First-principles data

ScGaN2 (space group P3m1) (at 3 GPa) was studied in PBE, where its cell parameter a equals 3.373 angstrom, its c-axis length equals 5.262 angstrom, its ρ equals 4.569 g/cm^3 and its average nearest-neighbor distance equals 1.995 angstrom.
orthorhombic Hf3Nb5N8 (space group No. 42) (under biaxial strain of -1.5% in the (001) plane) was studied in PBEsol, where its cell parameter a equals 5.922 angstrom, its b equals 10.82 angstrom, its c-axis length equals 10.52 angstrom, its ρ equals 10.96 g/cm^3, its average nearest-neighbor distance equals 2.181 angstrom and its minimum first-shell distance around N equals 2.170 angstrom.
In experiments on unstrained SiO2 (high quartz, P6222), a = 4.999, c = 5.457 Å. In experiments on unstrained SiO2 (β-quartz, P6222), the density is 2.53 g/cm³. SiO2 (space group P6222) (-1% biaxial strain in the (0001) plane) was studied in PBEsol, where its cell parameter a equals 5.035 angstrom, its c-axis length equals 5.633 angstrom, its ρ equals 2.420 g/cm^3, its average nearest-neighbor distance equals 1.614 angstrom, its minimum first-shell distance around O equals 1.614 angstrom and its largest O–ligand distance in the first coordination shell equals 1.614 angstrom.
AgCuSn (space group I4/mmm) (-1.2% uniaxial strain along [110]) was studied in PBE, where its cell parameter a equals 4.211 angstrom, its c-axis length equals 12.83 angstrom, its ρ equals 8.474 g/cm^3, its average nearest-neighbor distance equals 2.744 angstrom, its minimum first-shell distance around Sn equals 2.805 angstrom and its largest Sn–ligand distance in the first coordination shell equals 3.005 angstrom.
Measurements on AgInO2 (R-3m) find a = 3.277, c = 18.878 Å (diffraction). 3R-AgInO2 was studied in PBEsol, where its cell parameter a equals 3.286 angstrom, its c-axis length equals 18.82 angstrom, its ρ equals 7.213 g/cm^3 and its average nearest-neighbor distance equals 2.090 angstrom.
monoclinic SrCoPt3As6 (space group No. 15) was studied in PBE, where its cell parameter a equals 8.568 angstrom, its b equals 8.314 angstrom, its c-axis length equals 11.93 angstrom and its angle between the a and c axes of the conventional cell equals 90.90 deg.
When NaMgAs (P4/nmm) is measured, a = 4.422 Å. Within PBE, tetragonal NaMgAs (space group No. 129) is found to have a cell parameter a of 4.419 angstrom, a c-axis length of 7.175 angstrom, a ρ of 2.896 g/cm^3, an average nearest-neighbor distance of 2.799 angstrom, a minimum first-shell distance around Mg of 2.704 angstrom and a largest Mg–ligand distance in the first coordination shell of 2.704 angstrom.
Within PBE, cubic InTiO3 (space group No. 221) is found to have a cell parameter a of 3.919 angstrom, a ρ of 5.813 g/cm^3 and an average nearest-neighbor distance of 2.122 angstrom.
orthorhombic PdPBr (space group No. 19) (under biaxial strain of -0.5% in the (100) plane) was studied in PBE, where its cell parameter a equals 5.791 angstrom, its b equals 6.695 angstrom, its c-axis length equals 6.715 angstrom, its ρ equals 5.544 g/cm^3, its average nearest-neighbor distance equals 2.330 angstrom and its minimum first-shell distance around Pd equals 2.320 angstrom.
When CdSe (F-43m) is measured, a = 6.05 Å (β (cubic)) and the density is 5.74 g/cm³ (zincblende, 300 K). Within PBEsol, sphalerite-type CdSe is found to have a cell parameter a of 6.084 angstrom, a ρ of 5.644 g/cm^3 and an average nearest-neighbor distance of 2.635 angstrom.
In experiments on unstrained BN (cubic, F-43m), a = 3.62 Å and the density is 3.48 g/cm³ (theoretical full density). cubic BN (space group No. 216) ([111] axis strained uniaxially by -1.5%) was studied in PBEsol, where its cell parameter a equals 3.589 angstrom, its ρ equals 3.565 g/cm^3, its average nearest-neighbor distance equals 1.540 angstrom, its minimum first-shell distance around B equals 1.540 angstrom, its largest B–ligand distance in the first coordination shell equals 1.559 angstrom and its mean transverse normal strain equals 0.122 %.
When PtBi2 (Pa-3) is measured, a = 6.702 Å (pyrite) and the density is 13.526 g/cm³ (pyrite, 298 K). pyrite-type PtBi2 (space group Pa-3) was studied in PBEsol, where its cell parameter a equals 6.723 angstrom, its ρ equals 13.40 g/cm^3 and its average nearest-neighbor distance equals 2.777 angstrom.
Within PBEsol, rhombohedral Al2PSb (space group No. 160) is found to have a cell parameter a of 4.106 angstrom, a c-axis length of 20.25 angstrom, a ρ of 3.484 g/cm^3 and an average nearest-neighbor distance of 2.450 angstrom.
Within PBE, trigonal Ga2AlSbAs2 (space group No. 156) is found to have a cell parameter a of 4.183 angstrom, a c-axis length of 10.25 angstrom, a ρ of 4.685 g/cm^3, an average nearest-neighbor distance of 2.517 angstrom, a minimum first-shell distance around Sb of 2.620 angstrom and a largest Sb–ligand distance in the first coordination shell of 2.683 angstrom.
monoclinic Ge7Si5 (space group No. 8) (under biaxial strain of -2.4% in the (001) plane) was studied in PBEsol, where its cell parameter a equals 12.76 angstrom, its b equals 3.856 angstrom, its c-axis length equals 11.28 angstrom, its ρ equals 4.279 g/cm^3, its average nearest-neighbor distance equals 2.361 angstrom and its minimum first-shell distance around Ge equals 2.367 angstrom.
In experiments on unstrained SrHfO3 (orthorhombic perovskite, Pnma), the density is 7.6 g/cm³. Within PBEsol, tetragonal perovskite SrHfO3 (under biaxial strain of -0.75% in the (001) plane) is found to have a cell parameter a of 5.671 angstrom, a c-axis length of 8.302 angstrom, a ρ of 7.813 g/cm^3, an average nearest-neighbor distance of 2.167 angstrom, a minimum first-shell distance around Sr of 2.575 angstrom and a largest Sr–ligand distance in the first coordination shell of 2.836 angstrom.
Experimentally, CO2 (cubic, Pa-3) at ambient pressure has a density of 1.56 g/cm³ (194 K). Within PBEsol, alpha-cristobalite-like CO2 (space group P41212) (at 4 GPa) is found to have a cell parameter a of 3.988 angstrom, a c-axis length of 5.503 angstrom, a ρ of 3.340 g/cm^3, an average nearest-neighbor distance of 1.367 angstrom and a ⟨d⟩ from the C site to its 4 NNs of 1.388 angstrom.
Within PBE, trigonal LiAgGa2Si2 (space group No. 164) (under 1.5 GPa) (remark: doubtful) is found to have a cell parameter a of 4.117 angstrom, a c-axis length of 7.066 angstrom, an average nearest-neighbor distance of 2.563 angstrom and a minimum first-shell distance around Ga of 2.442 angstrom.
Within PBE, orthorhombic Ni2GeSi (space group No. 26) ([001] axis strained uniaxially by +3%) is found to have a cell parameter a of 3.349 angstrom, a b of 5.736 angstrom, a c-axis length of 5.452 angstrom, a ρ of 6.916 g/cm^3, an average nearest-neighbor distance of 2.331 angstrom and a minimum first-shell distance around Si of 2.303 angstrom.
GeSiCSn (space group Pmn21) (-1.5% uniaxial strain along [100]) was studied in PBEsol, where its cell parameter a equals 3.053 angstrom, its b equals 8.579 angstrom, its c-axis length equals 5.079 angstrom, its ρ equals 5.778 g/cm^3, its average nearest-neighbor distance equals 2.139 angstrom and its minimum first-shell distance around Si equals 1.861 angstrom.
InBiSe (space group P3m1) (-0.8% biaxial strain in the (0001) plane) was studied in PBE+D3(BJ), where its cell parameter a equals 4.064 angstrom, its c-axis length equals 23.00 angstrom, its ρ equals 8.132 g/cm^3, its average nearest-neighbor distance equals 2.979 angstrom, its minimum first-shell distance around In equals 2.846 angstrom and its largest In–ligand distance in the first coordination shell equals 3.151 angstrom.
MgCdHgSe3 (space group P3m1) (-0.8% biaxial strain in the (11-20) plane) was studied in r2SCAN, where its cell parameter a equals 4.296 angstrom, its c-axis length equals 10.43 angstrom, its ρ equals 5.676 g/cm^3, its average nearest-neighbor distance equals 2.611 angstrom, its minimum first-shell distance around Cd equals 2.644 angstrom and its largest Cd–ligand distance in the first coordination shell equals 2.648 angstrom.
Within PBE, hexagonal TaNbC2 (space group No. 187) (optimized at 5 GPa from an initial P3m1 cell) is found to have a cell parameter a of 3.675 angstrom, a c-axis length of 4.412 angstrom, a ρ of 9.583 g/cm^3, an average nearest-neighbor distance of 2.122 angstrom and a minimum pair distance r_min around Nb sites of 2.122 angstrom.
Cs3Mn2O2F7 (space group C2/c) was studied in PBE+U, where its cell parameter a equals 6.413 angstrom, its b equals 11.03 angstrom, its c-axis length equals 15.51 angstrom and its angle between the a and c axes of the conventional cell equals 92.50 deg.
Within PBEsol, monoclinic W3CrN4 (space group No. 12) (under 10 GPa) is found to have a cell parameter a of 4.816 angstrom, a b of 2.778 angstrom, a c-axis length of 11.07 angstrom, a ρ of 14.79 g/cm^3, an average nearest-neighbor distance of 2.102 angstrom and a ⟨d⟩ from the W site to its 6 NNs of 2.151 angstrom.
trigonal Zn3S2Se (space group No. 156) (under biaxial strain of +1.2% in the (11-20) plane) was studied in PBE, where its cell parameter a equals 3.946 angstrom, its c-axis length equals 9.722 angstrom, its ρ equals 4.340 g/cm^3, its average nearest-neighbor distance equals 2.390 angstrom, its minimum first-shell distance around Se equals 2.449 angstrom and its largest Se–ligand distance in the first coordination shell equals 2.501 angstrom.
Measurements on Si2N2O (Cmc21) find a = 8.843, b = 5.473, c = 4.835 Å (on the paper's own axes) and a density of 2.84 g/cm³ (sinoite, calculated density). Within PBEsol, sinoite (Si2N2O) is found to have a cell parameter a of 8.931 angstrom, a b of 5.521 angstrom, a c-axis length of 4.868 angstrom, a ρ of 2.773 g/cm^3 and an average nearest-neighbor distance of 1.671 angstrom.
Within PBEsol, trigonal BeZnSeTe (space group No. 156) is found to have a cell parameter a of 3.957 angstrom, a c-axis length of 6.580 angstrom, a ρ of 5.230 g/cm^3, an average nearest-neighbor distance of 2.397 angstrom, a minimum first-shell distance around Te of 2.431 angstrom and a largest Te–ligand distance in the first coordination shell of 2.538 angstrom.
Within PBE, orthorhombic Sc2TiFe2Ge3 (space group No. 63) is found to have a cell parameter a of 3.996 angstrom, a b of 10.06 angstrom and a c-axis length of 12.79 angstrom.
When unstrained Te (hexagonal (trigonal symmetry), P3121) is measured, the density is 6.24 g/cm³ (298 K). When unstrained Te (selenium type, hexagonal, P3121) is measured, a = 4.457, c = 5.929 Å. trigonal Te (space group P3121) (+2% uniaxial strain along [1-100]) was studied in PBE+D3(BJ), where its cell parameter a equals 4.370 angstrom, its c-axis length equals 5.938 angstrom, its ρ equals 6.553 g/cm^3, its average nearest-neighbor distance equals 2.911 angstrom, its minimum first-shell distance around Te equals 2.909 angstrom and its largest Te–ligand distance in the first coordination shell equals 2.915 angstrom.
monoclinic AgIn (space group No. 12) (under biaxial strain of -3.6% in the (001) plane) was studied in r2SCAN, where its cell parameter a equals 4.926 angstrom, its b equals 3.436 angstrom, its c-axis length equals 5.018 angstrom, its ρ equals 9.224 g/cm^3, its average nearest-neighbor distance equals 2.878 angstrom and its minimum first-shell distance around Ag equals 2.878 angstrom.
Hf5C2N3 (space group R-3m) (-1.2% biaxial strain in the (0001) plane) was studied in PBE, where its cell parameter a equals 3.205 angstrom, its c-axis length equals 39.92 angstrom, its ρ equals 13.45 g/cm^3, its average nearest-neighbor distance equals 2.264 angstrom, its minimum first-shell distance around Hf equals 2.251 angstrom and its largest Hf–ligand distance in the first coordination shell equals 2.313 angstrom.